{"compound": "EuIr2Si2", "space_group": "I4/mmm", "method": "PBE0", "Debye temperature [K]": 385, "lab value": "Debye temperature 270 K (single crystal, calorimetric, low-temperature specific heat)"}
{"compound": "half-Heusler GdPdBi", "method": "rVV10", "lattice constant a [Å]": 6.830, "lab value": "a = 6.68 Å (single crystal, XRD on crystal facets)"}
{"compound": "rock-salt europium monoselenide", "method": "HSE", "volume [Å³ per atom]": 30.0, "lab value": "volume 29.66 Å³/atom (diffraction)"}
{"compound": "pyrope (Mg3Al2Si3O12)", "method": "GGA-PBEsol", "isotropic shear modulus [GPa]": 88.0, "isotropic Young's modulus [GPa]": 224, "isotropic Poisson's ratio": 0.275, "elastic constant C11 [GPa]": 285, "elastic constant C12 [GPa]": 107, "elastic constant C13 [GPa]": 107, "lab value": "shear modulus 89.6 GPa (pyrope), Poisson's ratio 0.274 (295 K, Voigt-Reuss-Hill average of measured elastic constants), C11 296.2 GPa (garnet, Brillouin scattering), C12 117 GPa (pyrope, garnet, single crystal, 298 K)"}
{"compound": "α-potassium acid fluoride", "method": "PBE+D3", "highest phonon at Γ with LO-TO splitting [cm⁻¹]": 1762}
{"compound": "chalcopyrite ZnGeP2", "space_group": "I-42d", "method": "RPBE", "static permittivity": 14.1, "lab value": "static permittivity 11.48 (chalcopyrite)"}
{"compound": "CdMoTeO6", "space_group": "P-421m", "method": "revPBE+D3", "remark": "D3 may have made this false", "energy of formation [eV per atom]": -1.46}
{"compound": "AlVTe2O8", "space_group": "P2_1/c", "system": "lattice parameters and atomic positions from r2SCAN+rVV10", "method": "r²SCANh", "calculated least direct gap [eV]": 3.73, "lab value": "band gap 2.9 eV (UV-vis diffuse reflectance)"}